CaZrCo2 (P4/mmm) / DFT (LDA) / volume 16 Å³/atom
BiCu3S4 (I-42m) / hybrid DFT (HSE06) / volume 20 Å³/atom
GeIn2Te (I-42d) / DFT (r2SCAN) / volume 33 Å³/atom
ordered Zn0.25Hg0.75S (Amm2) / PET-OMAD-S (machine-learned potential) / volume 25 Å³/atom
C11b PdTi2 / BEEF-vdW / volume 16 Å³/atom; vs observed: volume = 16.00 Å³/atom (diffraction)
AlAs2Ga3P2 (Fmm2) / TM / volume 21 Å³/atom
AlNi (P213) / DFT (LDA) / volume 12 Å³/atom; vs observed: AlNi (Pm-3m): volume = 11.96 Å³/atom (diffraction)
Sb2Se2Te (C2/m) / r²SCAN+D3(BJ) / volume 29 Å³/atom; vs observed: Sb2Se2Te (R3m): volume = 28.79 Å³/atom (diffraction)
NaHO (Cmc21) / r²SCAN+rVV10 / volume 10 Å³/atom; vs observed: NaHO (P21/m): volume = 10.98 Å³/atom (diffraction)
Mg2Se3Sr (Immm) / SG4 / volume 23 Å³/atom
Mg7Sn (Fm-3m) / DFT (LDA) / volume 22 Å³/atom
AlPt2SiSr (I-4m2) / hybrid DFT (HSE06) / volume 19 Å³/atom
Ag2CuAl3 (Cmmm) / DFT (r2SCAN) / volume 15 Å³/atom
BiO2 (C2/c), -2.4% uniaxial strain along [100] / DFT (LDA) / volume 14 Å³/atom; vs observed: unstrained BiO2 (C2/c): volume = 13.98 Å³/atom (diffraction)
Ba6HfO8 (Fm-3m) / DFT (r2SCAN) / volume 21 Å³/atom
ordered BaS0.5Te0.5 (P4/mmm) / r²SCAN+rVV10 / volume 38 Å³/atom
AlIn4P2Sb3 (Cm), -0.5% biaxial strain in the (001) plane / PET-OMAD-S (machine-learned potential) / volume 29 Å³/atom
Mo6W (R-3m) / N12 / volume 16 Å³/atom
TaSi2C3 (P3m1) / hybrid DFT (HSE06) / volume 12 Å³/atom
As2LuNaO6 (R3) / WC / volume 13 Å³/atom
Hf2N4Ta3 (P-3m1) / SevenNet-0 (machine-learned potential) / volume 12 Å³/atom
Ga4AlAs2Sb3 (Imm2) / DFT-PBEsol / volume 26 Å³/atom
Al2P (P-3m1) / DFT (r2SCAN) / volume 17 Å³/atom
BiSZn2 (R-3m) / DFT (LDA) / volume 19 Å³/atom